First-principles data

Formula, Symmetry, Case, experiment, Method, Volume [Å³ per atom]
orthorhombic Cs₂SiAs₂, "Ibam, orthorhombic", -, volume 35.06 Å³/atom (diffraction), r2SCAN+rVV10, 35.0
trigonal AlCsSbI₇, "P3m1, trigonal", -, -, r2SCAN+rVV10, 44.2
C3HSe, Cmcm, -, -, r2SCAN+D4, 14.8
CrB-type AlHf, -, -, -, r²SCAN, 18.8
orthorhombic Nb₂O₃BrCl₃, "Pna2₁, orthorhombic", -, -, r²SCAN, 24.7
tetragonal Ru-Be compound Ru₂Be, "I4/mmm, tetragonal", -, -, r²SCAN, 11.6
monoclinic CsBiF₄ (cesium bismuth fluoride), "P2₁, monoclinic", -, -, rev-vdW-DF2, 20.9
trigonal NaAs₄O₆Br, "P3̄1m, trigonal", -, NaAs4O6Br (Pnma): volume 16.65 Å³/atom (diffraction), r2SCAN+rVV10, 16.6
CaNi4B4, P42/nmc, -, -, r²SCAN, 9.8
orthorhombic ZrCl₄ (zirconium chloride), "Fdd2, orthorhombic", -, ZrCl4 (P2/c): volume 27.82 Å³/atom (diffraction), r2SCAN+D4, 26.2
ZrBr3, P63/mcm, -, -, r2SCAN+D4, 31.7
PbZr₂C MAX phase, -, -, -, r2SCAN+rVV10, 18.5
hexagonal CuSeCN, "P6₃mc, hexagonal", -, -, r2SCAN+D4, 19.2
Ba2PtCuP2, P-6m2, -, -, r2SCAN+rVV10, 23.5
rhombohedral Mg-Hg-Cd-Pb compound Mg₃Hg₃CdPb, "R3̄m, rhombohedral", -, -, PBEsol, 22.0
orthorhombic Co₃SiP₅, "Pmn2₁, orthorhombic", ISPIN = 1, -, r²SCAN, 12.9
rock-salt YO, -, -, -, r²SCAN, 13.8
cubic InBF₄, "P4̄3m, cubic", -, InBF4 (Pnma): volume 16.09 Å³/atom (diffraction), r2SCAN+rVV10, 16.6
tetragonal FeBaO₂F, "P4/mmm, tetragonal", -, -, r²SCAN, 13.2
RbAu, Cmcm, -, "RbAu (Pm-3m): volume 34.41 Å³/atom (293 K, diffraction)", r2SCAN+rVV10, 34.6
orthorhombic TiNd₂N₂S₂, "Fmm2, orthorhombic", -, -, r²SCAN, 17.0
kalsilite AlKSiO₄, "P31c, trigonal", -, volume 14.32 Å³/atom (diffraction), r²SCAN, 14.4
tetragonal BiLaO₂Cl₂, "P4mm, tetragonal", -, -, r²SCAN, 19.2
trigonal Pt-In compound Pt₂In₃, "P3̄m1, trigonal", -, -, r2SCAN+rVV10, 19.9